LuHfAu4 (P4/mmm, no. 123)
functional: r²SCAN
magnetic moment: 0.0 μB/atom

BaAg2GeTe4 (I222, no. 23)
functional: r²SCAN+rVV10
bulk modulus: 30 GPa

CsReO4 (cesium perrhenate) (Pnma, no. 62)
functional: PBE0
volume: 23 Å³/atom

Ni6Si2B (P-62m, no. 189)
functional: r²SCAN
density: 7.73 g/cm³
cohesive energy: 5.29 eV/atom
states at Fermi level: 0.414 per eV per atom

K2NaSb (F-43m, no. 216)
functional: r²SCAN+rVV10
density: 2.86 g/cm³
energy above competing phases: 24 meV/atom
cohesive energy: 2.00 eV/atom

BaLa2Si2O8 (R-3, no. 148)
functional: r²SCAN
volume: 13 Å³/atom

Hg2CdSe2S (Cmc2_1, no. 36)
functional: r²SCAN+rVV10
shear modulus: 13 GPa
Young's modulus: 37 GPa

NaNbO3 (P-31c)
functional: r²SCANh
volume: 13 Å³/atom
measured: NaNbO3 (Pbcm): volume 11.92 Å³/atom (diffraction)

ordered BeSe0.5S0.5 (R3m, no. 160), temperature: 300
functional: Boltzmann equation in PET-MAD, on a structure that the potential relaxed and DFT didn't
share of the lattice thermal conductivity that is tunnelling between modes at 300 K by the Boltzmann equation in a learned potential: 0.24 %
share of the heat-carrying phonons' scattering that is by four-phonon collisions at 300 K by the Boltzmann equation in a learned potential: 4.5 %
free path beyond which half of the heat is carried at 300 K by the Boltzmann equation in a learned potential: 158.2 nm
lattice thermal conductivity along a at 300 K by the Boltzmann equation in a learned potential: 86.54 W/(m K)
lattice thermal conductivity along b at 300 K by the Boltzmann equation in a learned potential: 86.54 W/(m K)
lattice thermal conductivity along c at 300 K by the Boltzmann equation in a learned potential: 57.19 W/(m K)

MnF2 (manganese difluoride) (Pa-3, no. 205)
functional: r²SCAN
shear modulus: 38 GPa
Young's modulus: 103 GPa
measured: MnF2 (rutile, P42/mnm): shear modulus 30.84 GPa (298 K, Hill average from single-crystal elastic constants, resonance)

ordered Ga2Te1.75Se1.25 (P1, no. 1)
functional: DD-r²SCANH with spin-orbit coupling
excess of the least direct gap over the band gap by DD-r2SCANH: 0.02 eV

Pt5Al2O4 (R3m, no. 160)
functional: r²SCAN
magnetic moment: 0.0 μB/atom